First-principles data

O5RuS [C2/c]
functional: HSE06 hybrid DFT
calculated bandgap: 1.99 eV

LaI3 (lanthanum triiodide) [P6_3/m]
functional: DFT (PBEsol)
D_calc: 5.68 g/cm^3
expt.: LaI3 (Cmcm): density 5.61 g/cm³

AgCl4Cs3 [C2]
functional: r2SCAN+rVV10
D_calc: 4.27 g/cm^3
energy relative to competing phases: 19 meV atom⁻¹
energy of cohesion: 3.25 eV per atom

B2F2O3Sr [P31m]
functional: an optimally tuned hybrid with spin-orbit coupling
calculated bandgap: 10.90 eV

BaPS3 [P2_1/c]
functional: r2SCAN meta-GGA
G-modulus: 13 GPa
modulus of elasticity: 34 GPa

AgCuF3 [C2/c]
functional: r2SCAN meta-GGA
D_calc: 6.13 g/cm^3
energy relative to competing phases: -18 meV atom⁻¹
energy of cohesion: 3.46 eV per atom

B2O3 (boric oxide) [C2]
functional: r2SCAN+rVV10
volume per atom: 9.3 Å^3/atom
expt.: B2O3 (P3121): volume 9.05 Å³/atom (diffraction)

Cu2MnFeS4 [Cm]
functional: r2SCAN meta-GGA
volume per atom: 18.5 Å^3/atom

BiBr2CuSe [Pnma]
functional: HSE06+D3
calculated bandgap: 1.34 eV

ZrI2 (zirconium diiodide) [R-3]
functional: r2SCAN+rVV10
volume per atom: 34.1 Å^3/atom
expt.: ZrI2 (P21/m): volume 31.61 Å³/atom (diffraction)

LiNiF4 [I41md]
functional: r2SCAN meta-GGA
ΔHf: -2.39 eV per atom

B3Fe2Mn [C2]
functional: r2SCAN meta-GGA
ΔHf: -0.35 eV per atom